Calculated properties

DFT-HSE06 predicts that Hg2SnGeAs4 (I-4) has a volume of 27 Å³ per atom.
SevenNet-0+D3(BJ) (machine-learned potential) gives HgO (P3221) (+4.5% biaxial strain in the (11-20) plane) a volume of 18 Å³ per atom. In the lab, unstrained HgO (Imm2) shows a volume of 16.13 Å³/atom (diffraction).
DFT-r2SCAN predicts that Bi$_2$In$_2$S$_5$O (P1) ((010) biaxial strain, ε = -2.25%) has a volume of 23 Å³ per atom.
rigid-ion Morse (force field) gives Ba2SnO4 (Pbam) (remark: doubtful: it relaxed to a cell whose proportions differ from the given one's by over 8%) a volume of 17 Å³ per atom. In experiments on Ba2SnO4 (I4/mmm), the volume is 16.17 Å³/atom (diffraction).
SOGGA predicts that lanthanum yttrium oxide (P-6m2) has a volume of 20 Å³ per atom.
HISS gives CdCu$_2$SiSe$_4$ (I-42m) a volume of 22 Å³ per atom.
DFT-PBEsol predicts that ordered MgSe$_{0.5}$Te$_{0.5}$ (I-42d) (P = 4.5 GPa) has a volume of 27 Å³ per atom.
DFT-r2SCAN gives Pt4NiAu (P4/mmm) (remark: doubtful) a volume of 15 Å³ per atom.
optB88-vdW gives ordered Hg$_{0.75}$Zn$_{0.25}$Se$_{0.25}$Te$_{0.75}$ (Pmm2) a volume of 34 Å³ per atom.
DFT (LDA) predicts that Na$_2$YBiTe$_4$ (P2/m) has a volume of 30 Å³ per atom.
DFT (LDA) predicts that RbLaO$_2$ (R-3m) has a volume of 19 Å³ per atom. Experiment gives it a volume of 19.82 Å³/atom (diffraction).
DFT-PBEsol gives potassium metagallate (Pna2$_1$) a volume of 15 Å³ per atom. In experiments on KGaO2 (Pbca), the volume is 15.07 Å³/atom (diffraction).
optB88-vdW gives germanium monosulfide (Pmn2$_1$) a volume of 22 Å³ per atom. Experimentally, GeS (Pnma) has a volume of 20.54 Å³/atom (diffraction).
vdW-DF-cx gives Mg$_2$SnZnO$_4$ (Pmm2) a volume of 12 Å³ per atom.
DFT-r2SCAN predicts that La$_4$Ni$_3$Ir (Pm) has a volume of 27 Å³ per atom.
PET-OMAD-S+D3(BJ) (machine-learned potential) predicts that YInAl2N4 (I-4) (+3% biaxial strain in the (001) plane) has a volume of 13 Å³ per atom.